Computed values

[MACE-MPA-0 (machine-learned potential)] MgGeN2 (R3m), ε_biax = -0.75% in the (0001) plane (remark: without LO-TO splitting): top zone-centre optical mode = 789 cm-1
[MACE-MPA-0 (machine-learned potential)] Hf4VCr2N7 (C2/m) (remark: without LO-TO splitting): top zone-centre optical mode = 535 cm-1
[MACE-MPA-0 (machine-learned potential)] NbWSi4 (Cmmm) (remark: without LO-TO splitting): top zone-centre optical mode = 402 cm-1
[PBE] ordered Mg0.5Zn0.5O (P3m1) (remark: without LO-TO splitting): top zone-centre optical mode = 516 cm-1
[PBE+rVV10L] zincblende Si0.5Ge0.5, ε_biax = +1.2% in the (110) plane (remark: without LO-TO splitting): top zone-centre optical mode = 397 cm-1 [measured: Si0.5Ge0.5 (diamond-type random alloy, Fd-3m): highest zone-centre phonon 490 cm⁻¹ (film, 300 K, Raman scattering)]
[MACE-MPA-0 (machine-learned potential)] TiMoAl4 (Amm2) (remark: without LO-TO splitting): top zone-centre optical mode = 345 cm-1
[SevenNet-0 (machine-learned potential)] IrZrP2 (P4/nmm) (remark: without LO-TO splitting): top zone-centre optical mode = 361 cm-1
[rev-vdW-DF2] 2H-MoTe2 (P63/mmc), ε_biax = +1.5% in the (0001) plane (remark: without LO-TO splitting): top zone-centre optical mode = 282 cm-1 [measured: unstrained MoTe2 (P63/mmc): highest zone-centre phonon 290 cm⁻¹ (micro-Raman)]
[r2SCAN] Sr3Si2Sb4 (C2/c) (remark: without LO-TO splitting): top zone-centre optical mode = 435 cm-1
[MACE-MPA-0 (machine-learned potential)] Ca2TiTaO6 (P4/mmm) (remark: without LO-TO splitting): top zone-centre optical mode = 625 cm-1
[PBEsol] NbTiN2 (P-6m2) (remark: without LO-TO splitting): top zone-centre optical mode = 686 cm-1
[PBE] HgCd3S3Se (P3m1), same cell size and shape as HgZn3S3Se (remark: without LO-TO splitting): top zone-centre optical mode = 359 cm-1